{"formula": "La3YO", "sg": "#221", "case": "at 2 GPa", "xc": "HSE", "volume [Å³/atom]": 27}
{"formula": "ordered Cs1.5K0.5Te", "sg": "#115", "xc": "vdW-DF", "volume [Å³/atom]": 57}
{"formula": "AgC2N3", "sg": "#62", "case": "(001) biaxial strain, ε = +2%", "xc": "r2SCAN+rVV10+SOC", "volume [Å³/atom]": 14, "experiment": "unstrained AgC2N3 (Pnma): volume = 14.53 Å³/atom (diffraction)"}
{"formula": "AlCo2Ni", "sg": "P4/mmm", "xc": "N12", "volume [Å³/atom]": 11}
{"formula": "RbIn4I5", "sg": "#87", "xc": "r2SCAN+rVV10", "volume [Å³/atom]": 42}
{"formula": "Zn2TiSnO6", "sg": "R3", "xc": "SevenNet-l3i5+D3(BJ) (machine-learned potential)", "volume [Å³/atom]": 11}
{"formula": "LiMgHgP", "sg": "F-43m", "xc": "DFT-LDA", "volume [Å³/atom]": 17}
{"formula": "ordered In0.6Ga0.4Sb", "sg": "#8", "xc": "HSE", "volume [Å³/atom]": 33}
{"formula": "GaAl2P2As", "sg": "I-4m2", "xc": "PBEsol+D3(BJ)", "volume [Å³/atom]": 21}
{"formula": "Sr6AlFeO2", "sg": "#225", "case": "-1% [111] uniaxial strain", "xc": "MACE-MPA-0 (machine-learned potential)", "volume [Å³/atom]": 28}
{"formula": "Ba2MgS2Cl2", "sg": "#139", "xc": "GGA-PBEsol", "volume [Å³/atom]": 27}
{"formula": "NbPdPt", "sg": "#107", "xc": "HSE", "volume [Å³/atom]": 16}
{"formula": "ordered Zn0.25Hg0.75S", "sg": "#121", "xc": "HSE", "volume [Å³/atom]": 24}
{"formula": "Pt5Au", "sg": "P4/mmm", "xc": "PET-OMat-S (machine-learned potential)", "volume [Å³/atom]": 16}
{"formula": "Mg3Mn2HgSe6", "sg": "P3m1", "xc": "MACE-MPA-0 (machine-learned potential)", "remark": "not the ground state", "volume [Å³/atom]": 28}
{"formula": "LaRh2AsP", "sg": "#107", "xc": "r²SCAN", "volume [Å³/atom]": 18}
{"formula": "RaTiO3", "sg": "#221", "xc": "r²SCAN", "volume [Å³/atom]": 13}
{"formula": "ordered Mg0.2Zn0.8Se0.2Te0.8", "sg": "#160", "case": "at 2 GPa", "xc": "OFR2", "volume [Å³/atom]": 27}
{"formula": "CrC2", "sg": "#181", "xc": "GGA-PBEsol", "volume [Å³/atom]": 7}
{"formula": "Rh3Hg2Sb", "sg": "#164", "xc": "HSE12s+SOC", "volume [Å³/atom]": 16}
{"formula": "Mg5CdTe6", "sg": "#6", "xc": "MACE-MPA-0 (machine-learned potential)", "volume [Å³/atom]": 35}
{"formula": "ordered Rb0.5K0.5NaSe", "sg": "#99", "xc": "GGA-PBEsol", "volume [Å³/atom]": 29}
{"formula": "HfSiO4", "sg": "#141", "xc": "mBEEF", "volume [Å³/atom]": 11, "experiment": "volume = 10.73 Å³/atom (diffraction)"}
{"formula": "In4N3As", "sg": "#25", "xc": "DFT-LDA", "volume [Å³/atom]": 18}